DFT results

In the lab, Cu (Fm-3m) shows a volume of 11.81 Å³/atom (diffraction). fcc Cu was studied in r2SCAN meta-GGA, where its V/N equals 11 Å³/atom.

Within rVV10, 1T-SiTe2 (+3% uniaxial strain along [11-20], other dimensions held) is found to have a N(E) within ~0.2 eV of EF of 0.548 states/eV per atom, a Fermi velocity averaged over the Fermi surface of 4.439 10⁵ m/s, an elastic strain energy of 5.477 meV per atom and a uniaxial stress σ (positive in tension) of 1.899 GPa.

In2BiSb (P21/m, no. 11) was studied in DFT (PBEsol), where its minimum first-shell distance around Sb equals 3.024 Å and its maximum first-shell Sb–neighbour separation r_max equals 3.034 Å.

Zn2Ni12CuAg (Cmmm, no. 65) (-2.25% biaxial strain in the (001) plane) was studied in optPBE-vdW, where its computed electronic band gap equals 0.0 eV.

Within r2SCAN meta-GGA, IrNiCu2 (C2/m, no. 12) (+1% biaxial strain in the (100) plane) is found to have an a-axis length of 8.543 Å, a unit-cell parameter b of 2.592 Å, a unit-cell edge length c of 4.479 Å, a crystal density of 12.90 g/cm^3, a mean nearest-neighbour distance of 2.550 Å and a minimum first-shell distance around Ni of 2.541 Å.

MgZn4O5 (Immm, no. 71) (-1% biaxial strain in the (001) plane) was studied in rigid-ion Morse (force field), where its V/N equals 9 Å³/atom.

Within PET-OMat-S (machine-learned potential), URuGa5 (P4/mmm, no. 123) (+2.4% uniaxial strain along [001]) is found to have an elastic strain energy of 3.035 meV per atom and a uniaxial stress σ (positive in tension) of 2.214 GPa.

Within rigid-ion Morse (force field), MgZn2O3 (I-4m2, no. 119) (+2% biaxial strain in the (110) plane) is found to have a V/N of 12 Å³/atom.